First-principles data

Calculations on orthorhombic SrPdZn₂ in Cmcm, orthorhombic with r2SCAN meta-GGA (remark: metallic, and in good metals electrons carry most of the heat) yield a bulk over shear modulus of 2.50, a longitudinal sound speed of 3.37 km/s, a transverse sound speed of 1.72 km/s, a mean sound speed of 1.93 km/s, a Debye temperature of 206 K and a minimum lattice thermal conductivity of 0.49 W/(m K). With r2SCAN+rVV10, we obtain for tetragonal cadmium diarsenide in P4₁2₁2, tetragonal a hole mass (in the ab plane) of 1.1 m_e and a hole mass (along c) of 0.50 m_e. When CdAs2 (I4122) is measured, the hole mass is 0.346 m_e (in the basal plane, cyclotron resonance) and the hole mass is 0.094 m_e (along c, cyclotron resonance). Calculations on Mg2TaVO6 in R3 with r2SCAN+U yield a Curie Weiss temperature of -4.5 K. With HSE06 hybrid DFT, we obtain for monoclinic Ag₂SiS₃ in Cc, monoclinic a calculated least direct gap of 2.55 eV and a calculated band gap with spin-orbit coupling of 2.47 eV. Calculations on Ag2FeAlO4 in P-3m1 with r2SCAN+U yield an electron effective mass of 0.86 m_e. Calculations on Mn2FeIr9 in P4/mmm with r2SCAN meta-GGA yield a resistivity times mean free path along worst axis of 17.1 ×10⁻¹⁶ Ω m². With r2SCAN+U, we obtain for monoclinic SrYCoO₄ in C2, monoclinic a mean Bader basin volume (Sr) of 15.0 Å³, a mean Bader basin volume (Y) of 12.7 Å³, a mean Bader basin volume (Co) of 7.0 Å³ and a mean Bader basin volume (O) of 12.2 Å³. With r2SCAN+rVV10, we obtain for C20H20I2N8 in P-1 an energy above hull of 294 meV/atom, a cohesive energy of 4.79 eV/atom, a density of 1.93 g/cm³ and a formation energy with spin-orbit coupling of 0.053 eV/atom. Calculations on monoclinic YVSbO₆ in Cc, monoclinic with r2SCAN+U yield a nearest neighbours (V–O) of 1.89 Å, a nearest neighbours (Sb–O) of 1.96 Å and a nearest neighbours (Y–O) of 2.26 Å. Calculations on DyScSb in P4/nmm with r2SCAN+rVV10 yield a net moment without 4f moments of 0.33 μB per formula unit, a magnetisation without 4f moments of 0.052 T and a spin polarisation at Fermi level percent without 4f moments of 25. Calculations on LaAu8Al2 in P-1 with r2SCAN meta-GGA yield an elastic constant (C24) of -5.3 GPa, an elastic constant (C25) of 3.0 GPa, an elastic constant (C26) of -7.4 GPa, an elastic constant (C34) of 9.6 GPa, an elastic constant (C35) of 5.8 GPa and an elastic constant (C36) of -3.3 GPa. Calculations on orthorhombic LiAc₂NpS₅ in Cmc2₁, orthorhombic with r2SCAN meta-GGA yield an energy above hull of 26 meV/atom, a cohesive energy of 5.33 eV/atom, a density of 6.45 g/cm³ and a formation energy with spin-orbit coupling of -2.220 eV/atom. With r2SCAN+rVV10, we obtain for rhombohedral titanium disulfide in R3̄m, rhombohedral a quadrupole coupling size (S) of 2.23 MHz and a highest NQR line (S) of 1.11 MHz. With HSE06 hybrid DFT, we obtain for monoclinic Ni₅V₂O₈(OH)₄ in C2/m, monoclinic a calculated band gap of 3.73 eV. With r2SCAN meta-GGA, we obtain for tetragonal Sc₂MgIr₄Ga in P4/mmm, tetragonal a mean Bader basin volume (Sc) of 9.0 Å³, a mean Bader basin volume (Mg) of 4.9 Å³, a mean Bader basin volume (Ir) of 22.1 Å³ and a mean Bader basin volume (Ga) of 11.3 Å³. Calculations on tetragonal URuSb₂ in P4/nmm, tetragonal with r2SCAN meta-GGA yield a states at the Fermi level of 0.68 per eV per atom. Calculations on tetragonal NdPt₂Si₂ in P4/nmm, tetragonal with r2SCAN meta-GGA yield an elastic constant (C11) of 250 GPa, an elastic constant (C12) of 86.1 GPa, an elastic constant (C13) of 135 GPa, an elastic constant (C33) of 243 GPa, an elastic constant (C44) of 79.0 GPa and an elastic constant (C66) of 23.3 GPa. With r2SCAN+rVV10, we obtain for Ag2HgI4 in I-4 a distance to the next valence band of 0.00 eV. With r2SCAN meta-GGA, we obtain for cubic TiNbVW in F4̄3m, cubic an electrons per atom (filled shells, Ti 3d) of 2.8, a band centre from the Fermi level (filled shells, Ti 3d) of -1.63 eV, an electrons per atom (filled shells, Nb 4d) of 4.5, a band centre from the Fermi level (filled shells, Nb 4d) of -1.97 eV, an electrons per atom (filled shells, V 3d) of 3.8 and a band centre from the Fermi level (filled shells, V 3d) of -1.66 eV. With r2SCAN meta-GGA, we obtain for orthorhombic Fe₅Co₆Zn in Immm, orthorhombic a resistivity times mean free path along worst axis of 16.1 ×10⁻¹⁶ Ω m² and a spin polarisation of current of 100 %. Calculations on hexagonal CaLa₅Al₃ in P6₃/mcm, hexagonal with r2SCAN meta-GGA yield a field gradient Vzz (Al) of 0.22 ×10²¹ V/m², a field gradient's asymmetry (Al) of 0.96, a quadrupole coupling size (Al) of 0.778 MHz and a highest NQR line (Al) of 0.207 MHz. With r2SCAN+rVV10, we obtain for rhombohedral Y₈NiTe₄Se₃ in R3̄m, rhombohedral an electrons per atom (filled shells, Te 5p) of 4.6, a band centre from the Fermi level (filled shells, Te 5p) of -4.05 eV, an electrons per atom (filled shells, Se 4p) of 4.6 and a band centre from the Fermi level (filled shells, Se 4p) of -5.01 eV. With r2SCAN+U shifted to the HSE06 gap, we obtain for monoclinic PbNi₃(P₂O₇)₂ in P2₁/c, monoclinic an onset of direct absorption at 1 per μm of 5.63 eV, a calculated onset above band gap of 0.20 eV, an onset of direct absorption at 10 per μm of 6.50 eV, a direct absorption at 589 nm of 0.00 per μm and an efficiency of an ideal solar cell 0.5 μm thick by direct absorption of 0.0 %. With r2SCAN+rVV10, we obtain for Na3La2NpS6 in C2/m a largest spin moment within a sphere of 3.62 μB.